According to PET-MAD-S 1.6 (machine-learned potential), As₃BrCl₂Zn₆(101̄0) surface [#157] (18.5 Å slab) has a surface energy of 0.2 J/m2. At the PBEsol level, AsGaIn₂P₂ [#44] shows a volume of 24 Å3/atom. According to PW91, Na₂SeSiZn₂ [#99] has a direction-averaged hole mass mh (harmonic mean) of 0.246 m_e. At the r2SCAN level, the O_C defect in CHf₂Sn MAX phase (1 out of 8) (remark: doubtful) shows a substitutional energy of -2.2 eV. According to PET-OMat-S (machine-learned potential), WMoSi4 [C2/m] has a formation enthalpy of -0.4 eV per atom. At the PBE level, pyrite-type Bi₂Pt [#205] shows a volume of 27 Å3/atom. In experiments on it, the volume is 25.08 Å³/atom (diffraction). According to PET-MAD-S 1.6 (machine-learned potential), Ge₄S₃Te [#221] has a formation enthalpy of -0.1 eV per atom. According to PBEsol, Be₃O₄Zn [#121] (ε_biaxial = +0.5%, strain plane (001)) has an a of 4.046 Å and a c-axis length of 7.797 Å. At the PET-OMAD-S (machine-learned potential) level, Ir₂Pd [#139] shows a volume of 14 Å3/atom. At the PET-OMat-S (machine-learned potential) level, a neutral Cd vacancy (site 5 of 6) in Cd6S3SeTe2 [P3m1] (36-atom cell, from the pure elements) shows a formation energy E_f of 2.8 eV. At the PBE level, the Al_Cu× defect in Al₃Cu₂ [#164] (30-atom host supercell, Al-rich regime) shows a formation energy E_f of 1.2 eV. According to PET-OMAD-S (machine-learned potential), HfO₈Zr₃ [#71] has a volume of 13 Å3/atom. At the SevenNet-l3i5 (machine-learned potential) level, GeMn₈Ru₄Si₃ [#215] shows a Voigt–Reuss–Hill shear modulus of 42.20 GPa, a Young's modulus E in the Hill approximation of 119.0 GPa, an ω_max(Γ) of the simulation cell of 333.2 cm⁻¹, an energy of mixing ΔE_mix (reference states: Mn₂RuSi and Mn₂RuGe, both in space group F4̄3m) of 6.870 meV atom⁻¹, a Poisson's ratio νH in the Hill approximation of 0.409 and a polycrystalline longitudinal sound velocity of 5.721 km s⁻¹. According to MACE-MPA-0 (machine-learned potential), a neutral P-on-In antisite (site 2 of 2) in In2GaAl2P5 [Cm] (30-atom cell, from the pure elements) has a formation energy E_f of 1.7 eV. According to PET-OMAD-S (machine-learned potential), a neutral Ga-on-P antisite in GaAlPSb [R3m] (28-atom cell, from the pure elements) has a formation energy E_f of 1.7 eV. According to LDA, Ba₄Cl₇I [#6] has a polycrystalline shear wave velocity of 1.834 km s⁻¹ and a Debye temperature derived from elastic moduli of 201.2 K.